Simulation summary

| Formula | Space group | Case | Functional | Volume per atom [Å³ per atom] | experiment |
|---|---|---|---|---|---|
| SrZnGa2O5 | C2 | - | DFT (r2SCAN) | 12.8 | - |
| Rb2CdF2Cl2 | I4/mmm | - | DFT (r2SCAN) | 23.7 | - |
| Ir5Ni | P4/mmm | - | HSE12s | 13.3 | - |
| VMo3Cu4Al4 | I4mm | - | PET-MAD-S 1.6 (machine-learned potential) | 13.8 | - |
| Nb5Ir | Cmmm | - | DFT (r2SCAN) | 17.2 | - |
| SO2 (sulfur dioxide) | P212121 | - | r²SCAN+D3(BJ)-ATM | 17.4 | SO2 (Aea2): volume = 18.45 Å³/atom (143 K, diffraction) |
| ordered Sc0.2In0.8N | I-4m2 | - | vdW-DF | 16.7 | - |
| Ga3PSb2 | I-4m2 | at 1.5 GPa | DFT (r2SCAN) | 25.2 | - |
| MgYInSiO6 | R3 | - | PBE0 | 10.3 | - |
| ZrTiTa4Mo6 | C2/m | at 7.5 GPa | hybrid DFT (HSE06) | 16.1 | - |
| Cu2Al3 | I4/mmm | - | PET-MAD-S 1.6 (machine-learned potential) | 13.7 | - |
| In2P3N5 | I-4m2 | at 2 GPa | PET-OMat-S (machine-learned potential) | 12.9 | - |
| CsBrF2 | R-3m | - | vdW-DF-C09 | 22.3 | - |
| CaCu2Zn2 | I4/mmm | - | hybrid DFT (HSE06) | 18.2 | - |
| InGa3As2Sb2 | Amm2 | - | DFT (LDA) | 26.3 | - |
| V3Zn | Cmmm | - | hybrid DFT (HSE06) | 13.3 | - |
| Rb2LiAlF6 | P-3m1 | -3% isotropic strain within the (11-20) plane | DFT-PBEsol | 14.1 | - |
| monoclinic Cu2SiS3 | - | uniaxial strain ε = +2.4% along [001] | PET-MAD-S 1.6 (machine-learned potential) | 17.6 | - |
| wolframite-type scandium tantalate | - | uniaxial strain ε = -2% along [010] | vdW-DF-cx | 11.5 | - |
| fcc gold | - | uniaxial strain ε = +1.5% along [111] | hybrid DFT (HSE06) | 17.6 | unstrained Au (Fm-3m): volume = 16.96 Å³/atom (diffraction) |
| zinc blende cadmium sulfide | - | - | DFT (r2SCAN) | 25.4 | volume = 24.81 Å³/atom (diffraction) |
| β-hafnium molybdate | C2/c | +2% isotropic strain within the (001) plane | PET-OMAD-S (machine-learned potential) | 13.0 | - |
| TiFeB2 | Amm2 | - | hybrid DFT (HSE06) | 9.4 | - |
| CdPb2S3 | Immm | +0.8% biaxial strain in the (001) plane | DFT-PBEsol | 23.9 | - |